Computed values

- Rb2HfBr4I2 (space group C2/m), +1.2% uniaxial strain along [010]: HSE06 calculated VBM–CBM gap 3.82 eV
- ordered Sc₀.₆Al₀.₄N (space group R3̄m), +1% isotropic strain within the (0001) plane: r2SCAN-L calculated VBM–CBM gap 0.71 eV
- ε-NiIn (space group P6/mmm): PBEsol calculated VBM–CBM gap 0.00 eV
- Gd₆As₂PSb₃ (space group C2/m): PBEsol calculated VBM–CBM gap 0.00 eV
- CdHg3ZnS5 (space group R3m): GW (G₀W₀@r2SCAN) calculated VBM–CBM gap 0.73 eV
- Ge₃SeTe₂ (space group P3m1), +2.4% biaxial (0001) strain at constant perpendicular cell length: LDA calculated VBM–CBM gap 0.55 eV
- Ta2GeP (space group Pc): HISS+SOC calculated VBM–CBM gap 0.00 eV
- barium niobium oxide (BaNb₂O₆) (space group C2/m): RS-DDH calculated VBM–CBM gap 5.75 eV; vs measured: BaNb2O6 (C2221): band gap 3.84 eV (powder, diffuse reflectance)
- Ti₄CSb₂P (space group P3̄m1): HSE06 calculated VBM–CBM gap 0.00 eV
- CoAg7 (space group I4/mmm): r2SCAN (remark: not the ground state) calculated VBM–CBM gap 0.00 eV
- potassium silver bismuth chloride (KAgBiCl₆) (space group C2): PBEsol calculated VBM–CBM gap 0.00 eV
- BaMn₂SbAs (space group I4mm): M06-SX (remark: not the ground state) calculated VBM–CBM gap 0.00 eV
- indium gallium phosphide (InGa₂P₃) (space group I4̄m2), -1.2% isotropic strain within the (001) plane: DD-RSH-CAM calculated VBM–CBM gap 2.05 eV
- Cs₂MgGeCl₆ (space group Fm3̄m): HSE06 calculated VBM–CBM gap 4.04 eV
- francium potassium chloride (FrKCl₂) (space group R3̄m): HSE12 calculated VBM–CBM gap 6.19 eV
- CrB-type VB (space group Cmcm): r2SCAN calculated VBM–CBM gap 0.00 eV; vs measured: band gap 0 eV (metallic, no gap)
- Ir3Ga (space group P4/mmm): MN12-SX calculated VBM–CBM gap 0.00 eV
- intermetallic CuInAu₂Sn₂ (space group R3m), constrained to the AgInAu₂Sn₂ lattice: HSE06 calculated VBM–CBM gap 0.00 eV
- intermetallic AuSn₂Bi₃ (space group Cc): HISS calculated VBM–CBM gap 0.00 eV
- intermetallic AlW₄ (space group I4/m): PBEsol calculated VBM–CBM gap 0.00 eV
- CdCo3Ge2 (space group P6/mmm): LDA calculated VBM–CBM gap 0.00 eV
- intermetallic RhZn (space group Pm3̄m): HSE06 calculated VBM–CBM gap 0.00 eV
- Pb₄HgSSe₄ (space group R3m): r2SCAN calculated VBM–CBM gap 0.89 eV
- Sb₂SnSe₅ (space group P1), -0.8% isotropic strain within the (001) plane: LDA calculated VBM–CBM gap 1.08 eV